1T-tin diselenide [P-3m1], +2% uniaxial strain along [1-100]; PET-MAD-S 1.6+D3(BJ) (machine-learned potential) (remark: without LO-TO splitting); highest optical phonon frequency at Γ 250 cm⁻¹
orthorhombic boron nitride [Fmm2], +4.5% biaxial strain in the (010) plane, other dimensions held; GFN1-xTB (tight binding) (remark: without LO-TO splitting); highest optical phonon frequency at Γ 1008 cm⁻¹ [experimental value: unstrained BN (hexagonal, AA' stacking, P63/mmc): highest zone-centre phonon = 1366 cm⁻¹ (Raman spectroscopy)]
orthorhombic sodium nitrite [Imm2]; DFT-PBE (remark: without LO-TO splitting); highest optical phonon frequency at Γ 1316 cm⁻¹ [experimental value: highest zone-centre phonon = 1320 cm⁻¹ (ferroelectric, 298 K, A1 internal mode nu1, only TO modes listed)]
Hf2SiN4 [Imma]; PET-OMat-S (machine-learned potential) (remark: without LO-TO splitting); highest optical phonon frequency at Γ 850 cm⁻¹
cubic perovskite SnHfO3, at 6 GPa; DFT-PBEsol (remark: without LO-TO splitting); highest optical phonon frequency at Γ 640 cm⁻¹
B2 ruthenium aluminide [Pm-3m], +0.75% biaxial strain in the (111) plane; DFT-PBEsol (remark: without LO-TO splitting); highest optical phonon frequency at Γ 328 cm⁻¹
rhombohedral ordered ZnS0.5Se0.5 [R3m]; DFT-PBEsol (remark: without LO-TO splitting); highest optical phonon frequency at Γ 301 cm⁻¹
cubic perovskite barium zirconate, at 3 GPa; PET-OMat-S (machine-learned potential) (remark: without LO-TO splitting); highest optical phonon frequency at Γ 490 cm⁻¹ [experimental value: BaZrO3 (cubic perovskite, Pm-3m) at ambient pressure: highest zone-centre phonon = 516 cm⁻¹ (single crystal, infrared reflectivity with Kramers-Kronig analysis)]
hexagonal TiMoN2 [P6_3/mmc], at 8 GPa; DFT-PBEsol (remark: without LO-TO splitting); highest optical phonon frequency at Γ 650 cm⁻¹
trigonal NiCuAl [P3m1]; SevenNet-0 (machine-learned potential) (remark: without LO-TO splitting); highest optical phonon frequency at Γ 409 cm⁻¹
orthorhombic FeCoPdNi [Pmm2]; EAM (force field) (remark: without LO-TO splitting); highest optical phonon frequency at Γ 291 cm⁻¹
beta′-MgAg; r²SCAN+rVV10 (remark: without LO-TO splitting); highest optical phonon frequency at Γ 212 cm⁻¹
GaAl2As3 [I-4m2], +2% biaxial strain in the (001) plane, other dimensions held; DFT-PBE (remark: without LO-TO splitting); highest optical phonon frequency at Γ 358 cm⁻¹
zinc-blende boron phosphide, -2% uniaxial strain along [110]; PBE+D3(BJ) (remark: without LO-TO splitting); highest optical phonon frequency at Γ 852 cm⁻¹ [experimental value: unstrained BP (zinc blende, F-43m): highest zone-centre phonon = 794 cm⁻¹ (300 K, Raman scattering)]
SrCaCd4As4 [C2/m]; DFT-PBEsol (remark: without LO-TO splitting); highest optical phonon frequency at Γ 189 cm⁻¹
tetragonal Th3Si2 [P4/mbm], -2% biaxial strain in the (100) plane; SevenNet-l3i5 (machine-learned potential) (remark: without LO-TO splitting); highest optical phonon frequency at Γ 325 cm⁻¹
rhombohedral alane [R-3c], at 3 GPa; DFT-PBE (remark: without LO-TO splitting); highest optical phonon frequency at Γ 1996 cm⁻¹
NbZr5N6 [C2/m]; PET-MAD-S 1.6 (machine-learned potential) (remark: without LO-TO splitting); highest optical phonon frequency at Γ 506 cm⁻¹
orthorhombic Ti2ZnSn [Pmmm]; DFT-PBEsol (remark: without LO-TO splitting); highest optical phonon frequency at Γ 266 cm⁻¹
gray selenium (Se), -0.8% biaxial strain in the (10-10) plane; PBEsol+D3(BJ) (remark: without LO-TO splitting); highest optical phonon frequency at Γ 199 cm⁻¹ [experimental value: unstrained Se (chain-structured selenium, P3121): highest zone-centre phonon = 236 cm⁻¹ (powder, Raman spectroscopy)]
orthorhombic tridymite (SiO2) [C2221], +1.6% uniaxial strain along [100]; non-SCC DFTB (tight binding) (remark: without LO-TO splitting); highest optical phonon frequency at Γ 1241 cm⁻¹ [experimental value: unstrained SiO2 (P42/mnm): highest zone-centre phonon = 966.2 cm⁻¹ (Raman)]
GeSc2Te4 [I-4m2]; MACE-MPA-0 (machine-learned potential) (remark: without LO-TO splitting); highest optical phonon frequency at Γ 186 cm⁻¹
tetragonal NaCuSc2Te4 [P4/mmm]; DFT-PBE (remark: without LO-TO splitting); highest optical phonon frequency at Γ 239 cm⁻¹
zinc-blende AlP [F-43m], -0.75% uniaxial strain along [001]; DFT (LDA) (remark: without LO-TO splitting); highest optical phonon frequency at Γ 441 cm⁻¹ [experimental value: unstrained AlP (zincblende, F-43m): zone-centre TO phonon = 439.4 cm⁻¹ (single crystal)]